Calculated properties

Li4SiCS6 [C2, no. 5] by PBE0@PBE => calculated electronic band gap 2.72 eV
CoPd [R-3m, no. 166], ε_[0001] = -1%, uniaxial by PBEsol => mean ε_trans 0.246 %
Ga2InB3N6 [P3m1, no. 156] by PET-MAD-S 1.6 (machine-learned potential) => mean atomic volume 9.2 A^3/atom
ordered ZnS0.5Se0.5 [Pmn21, no. 31] by PBEsol => static relative permittivity 9.5
GaAlInN3 [P3m1] by PET-MAD-S 1.6 (machine-learned potential) => C44 118.8 GPa, ν (Hill average) 0.269, longitudinal sound velocity vl (polycrystalline) 7.674 km/s, isotropic aggregate VS 4.316 km/s, Debye temperature derived from elastic moduli 662.6 K
SmLaRh2Pt2 [Imm2], +3% biaxial strain in the (001) plane, other dimensions held by PBEsol => density of electronic states g(E) within roughly 0.2 eV on either side of the Fermi level 2.154 states/eV per atom, spin polarization around the Fermi energy 74.30 %, maximum spin magnetic moment on a single atom 5.411 μ_B, strain energy 32.39 meV per atom, half-trace of the in-plane stress tensor (compression negative) 8.789 GPa
ReMoS2Se2 [P3m1] by PBE (remark: doubtful: it includes the strain energy of another functional's geometry) => formation energy from the elements -0.45 eV atom⁻¹
magnesium metagermanate (MgGeO3) [R32, no. 155] by rigid-ion Morse (force field) => bulk modulus 197 GPa [lab value: MgGeO3 (ilmenite, R-3): bulk modulus = 187 GPa]
yttrium oxyorthogermanate (Y2GeO5) [C2/c, no. 15], (100) biaxial strain, ε = +1.2% by PET-OMat-S (machine-learned potential) => mean atomic volume 14.8 A^3/atom [lab value: unstrained Y2GeO5 (C2/c): volume = 14.09 Å³/atom (300 K, diffraction)]
SrSnF2I2, sheet by LDA => mean nearest-neighbour (NN) spacing 2.726 Å, thickness between the outermost atoms 5.914 Å, unit cell dimension a 4.070 Å, ⟨d⟩ from the Sr site to its 4 NNs 2.439 Å
magnesium germanium nitride (MgGeN2) [R3m, no. 160], (0001) biaxial strain, ε = +0.8% by PBE0@PBE => calculated electronic band gap 2.04 eV [lab value: MgGeN2 (Pna21): band gap = 4.28 eV (film, optical transmittance)]
ordered WGe0.5Si1.5 [Amm2, no. 38], (001) biaxial strain, ε = +1.6% by PET-OMat-S (machine-learned potential) => mean atomic volume 14.4 A^3/atom
Pb3HfTi2O9 [Cmmm] by PBE0 => calculated electronic band gap 3.98 eV
Li2MnF5 [C2/c], +2% uniaxial strain along [010], other dimensions held by PBEsol+U (remark: not the ground state) => net magnetic moment μ 0.50 μ_B/atom
C49 hafnium disilicide by WC (remark: doubtful: it includes the strain energy of another functional's geometry) => formation energy from the elements -0.62 eV atom⁻¹
ottemannite ditin trisulfide by rVV10 => orientationally averaged effective hole mass (harmonic average) 0.811 m₀
In3GaN4 [Pm] by MACE-MPA-0+D3(BJ) (machine-learned potential) => mean atomic volume 14.6 A^3/atom
Ni2InSb [Pmma, no. 51] by LDA => mean atomic volume 16.4 A^3/atom
NbMo [Cmmm, no. 65], external pressure of 8 GPa by PBEsol => mean atomic volume 15.8 A^3/atom
ScCu2InO4 [C2/m], -3% biaxial strain in the (001) plane by GLLB-SC (remark: doubtful) => orientationally averaged effective hole mass (harmonic average) 2.584 m₀
Ti2Ge2SeS [P4mm, no. 99] by PET-OMAD-S (machine-learned potential) (remark: without LO-TO splitting) => maximum zone-center phonon frequency (no LO-TO splitting) 318 cm^-1
L12 trinickel aluminide by r2SCAN (remark: without LO-TO splitting) => maximum zone-center phonon frequency (no LO-TO splitting) 347 cm^-1
ordered Ga0.5Al0.5N [Cm, no. 8], Cm atomic arrangement with 44% mixed pairs by r2SCAN (remark: doubtful: it includes the strain energy of another functional's geometry) => energy relative to the Cm ordering with 50% unlike pairs 0.754 meV per atom
TaSiC2 [P63mc, no. 186] by r2SCAN => mean atomic volume 12.3 A^3/atom